DFT results

G0W0 from r2SCAN, before the exciton run on AlCl₃ (aluminum chloride) in C2/m, #12 finished: computed QP gap Eg (G₀W₀, no e–h interaction) = 8.36 eV
r2SCAN run on MgCoNi₂B₂ in P6₂22, #180, no spin finished: compression modulus = 212 GPa
PBE disordered spins, mean field run on orthorhombic MnCoSi in Pnma, #62, transition: Curie finished: MFA Curie temperature from disordered spin configurations = 500 K
r2SCAN+U run on Li2MnSiO4 in Pc finished: cell volume per atom = 11 A^3/atom; vs experimental value: Li2MnSiO4 (Pmn21): volume 10.52 Å³/atom (295 K, diffraction)
r2SCAN+U run on Co₂Ga₂O₅ in C2/m, #12 finished: mass density = 6.04 g/cc, energy above the convex hull of competing phases = 40 meV per atom
r2SCAN run on Tm₅Al₂Si in I4/mcm, #140 (remark: 4f moments left out) finished: net magnetization = 0.0 Bohr magnetons per atom
r2SCAN run on HgVO3 in C2/m finished: compression modulus = 48 GPa
r2SCAN+U run on AgUF₆ in P4₂/m, #84 finished: enthalpy of formation = -3.1 eV/atom
r2SCAN run on Cd₂SnO₄ (cadmium stannate) in Pbam, #55 finished: mass density = 7.62 g/cc, energy above the convex hull of competing phases = -16 meV per atom, atomisation energy per atom = 3.94 eV/atom
r2SCAN+D4 run on PH5Cl4 in Cm finished: enthalpy of formation = -0.5 eV/atom
r2SCAN run on GaRuO₄ in I4₁md, #109 finished: enthalpy of formation = -1.5 eV/atom
HSE06 run on Ca₄Mn₃O₇ in R-3m, #166 finished: redshift of the HSE06 gap Eg upon FM alignment of the moments = 0.66 eV, Eg (HSE06, FM) = 3.40 eV
r2SCAN+rVV10 run on MnP₉F₂ in P-3m1, #164 finished: compression modulus = 36 GPa
r2SCAN run on La₂Al₃ in Cmcm, #63 finished: cell volume per atom = 28 A^3/atom
r2SCAN run on CeGdNiCu in Amm2 finished: cell volume per atom = 22 A^3/atom
r2SCAN+rVV10 run on ordered In₀.₅Ga₀.₅Br in Pmma, #51 finished: cell volume per atom = 29 A^3/atom